compound, symmetry, system, method, remark, calculated E_g [eV], experiment
Ba3 O5 Se1 Y2, P4/mmm, -, hybrid DFT (HSE06), -, 3.71, -
La1 Mg1 Sb2, P4/nmm, -, r2SCAN+rVV10, -, 0.00, -
Cs2PdAs2, Cmcm, -, hybrid DFT (HSE06), -, 1.41, -
β-TeO2, Pbca, -, r2SCAN+D4, -, 2.62, optical gap 3.7 eV (optical absorption)
Br3 Ge1 Rb1, R3c, -, hybrid DFT (HSE06), -, 1.67, Br3 Ge1 Rb1 (perovskite): band gap 2.74 eV
Cs1 Cu2 Nb1 Te4, Pma2, -, hybrid DFT (HSE06), -, 1.63, -
O4 P1 Tl1, Cmcm, -, hybrid DFT (HSE06), -, 2.57, -
bixbyite In2O3, Ia-3, -, hybrid DFT (HSE06), -, 2.60, band gap 2.9 eV (bixbyite)
Br1 Cl6 Pb2 Tl1, C2/m, -, hybrid DFT (HSE06), -, 2.49, -
O2 Rb2, Immm, -, hybrid DFT (HSE06), -, 3.40, -
F1 N1 Zr1, P4/nmm, -, HSE06+D3, -, 0.13, -
Au2 O6 Pd1 Ti1, C2/m, -, hybrid DFT (HSE06), -, 1.40, -
Ba2 Cu2 Te5 Th1, C2/m, start: r²SCAN, GW (G0W0 from r2SCAN), -, 0.78, -
Ba2 O1 Te1, P4/nmm, -, hybrid DFT (HSE06), -, 2.61, "band gap 2.93 eV (single crystal, optical absorption edge)"
KAg2Si2, I4/mmm, -, DFT-PBE, -, 0.00, -
ZnIr2Se4, P-3m1, -, hybrid DFT (HSE06), -, 0.53, -
perovskite KMgF3, Pm-3m, -, an optimally tuned hybrid, -, 13.17, -
PdP2H2, P21/c, -, hybrid DFT (HSE06), -, 2.16, -
Ge1 In1 La1 Pt1, Immm, -, DFT (r2SCAN), -, 0.00, -
F2 S2 Zn3, P4_2/nmc, -, hybrid DFT (HSE06), -, 3.45, -
I4 Mg1 Pb1, C2/m, -, an optimally tuned hybrid with spin-orbit coupling, -, 3.09, -
Cs1 In1 Ni5 Se2, P4/mmm, -, DFT-PBE, -, 0.00, -
Rb2SnTeO6, R3, -, hybrid DFT (HSE06), -, 4.24, -
β-SO3, P21/c, -, hybrid DFT (HSE06), -, 7.53, -
Ac3 Al3 N2 O12 Si3, C2, -, DFT (r2SCAN), -, 4.31, -
Ho1 Pd2 Si2, I4/mmm, -, DFT (r2SCAN), 4f levels left out, 0.00, -
Li1 Mo1 Na1 O4, Pnma, -, DD-r2SCANH with spin-orbit coupling, -, 8.01, -
Mg1 Ni1 Si1, Pnma, -, DFT (LDA), -, 0.00, -
As1 Ce1 H1, P6_3/mmc, -, hybrid DFT (HSE06), -, 0.84, -
F4 In1 Na1, I4_1/amd, -, hybrid DFT (HSE06), -, 5.96, -
LuSeF, Pmmn, -, hybrid DFT (HSE06), -, 2.83, -
As1 B1 O12 Si4, P1, -, DD-r2SCANH with spin-orbit coupling, -, 8.40, -